Simulation summary

Au2ZnGeS4 (space group I-42m), on the lattice of Ag2ZnGeS4
functional: r2SCAN
remark: without LO-TO splitting
top optical phonon: 352 cm⁻¹

wurtzite-kesterite Ag₂ZnSiS₄, -1% uniaxial deformation along [001]
functional: PBEsol
remark: without LO-TO splitting
top optical phonon: 508 cm⁻¹

orthorhombic Mo₂IrRh (space group Cmmm)
functional: PBEsol
remark: without LO-TO splitting
top optical phonon: 223 cm⁻¹

cubic Ba₂CaH₆ (space group Fm-3m)
functional: r2SCAN
remark: without LO-TO splitting
top optical phonon: 1216 cm⁻¹

rhombohedral NaRuF₆ (space group R-3), biaxially strained by +1% in the (0001) plane, cell otherwise fixed
functional: r2SCAN
remark: without LO-TO splitting
top optical phonon: 659 cm⁻¹

tetragonal Cu₂GaAlTe₄ (space group I-4)
functional: MACE-MPA-0 (machine-learned potential)
remark: without LO-TO splitting
top optical phonon: 279 cm⁻¹

monoclinic HfSnSi₂CGe₃ (space group Cm)
functional: PET-MAD-S 1.6 (machine-learned potential)
remark: without LO-TO splitting
top optical phonon: 717 cm⁻¹

orthorhombic yttrium sulfide fluoride (YSF) (space group Pnma)
functional: r2SCAN
remark: without LO-TO splitting
top optical phonon: 358 cm⁻¹

tetragonal YbRu₂P₂ (space group I4/mmm)
functional: r2SCAN
remark: without LO-TO splitting
top optical phonon: 402 cm⁻¹

filled beta-cristobalite-type CsTaN₂
functional: HSE06
remark: without LO-TO splitting
top optical phonon: 1137 cm⁻¹

tetragonal Ca₂HFCl₂ (space group P-4m2)
functional: r2SCAN
remark: without LO-TO splitting
top optical phonon: 965 cm⁻¹

rhombohedral GeBiTe₃ (space group R-3)
functional: r2SCAN+D3(BJ)
remark: without LO-TO splitting
top optical phonon: 292 cm⁻¹

monoclinic MgZn₃S₂Te₂ (space group C2), +0.8% uniaxial deformation along [100]
functional: PBEsol
remark: without LO-TO splitting
top optical phonon: 349 cm⁻¹

InSe (space group I4/mmm)
functional: PBEsol
remark: without LO-TO splitting
top optical phonon: 181 cm⁻¹
measured: InSe (gamma (layered), R3m): highest zone-centre phonon = 227 cm⁻¹ (Raman)

triclinic GePb₂Si₂C₄Sn (space group P1), +1% uniaxial deformation along [001]
functional: r2SCAN
remark: without LO-TO splitting
top optical phonon: 725 cm⁻¹

cubic dicobalt silicide (Co₂Si) (space group Fm-3m)
functional: r2SCAN
remark: without LO-TO splitting
top optical phonon: 432 cm⁻¹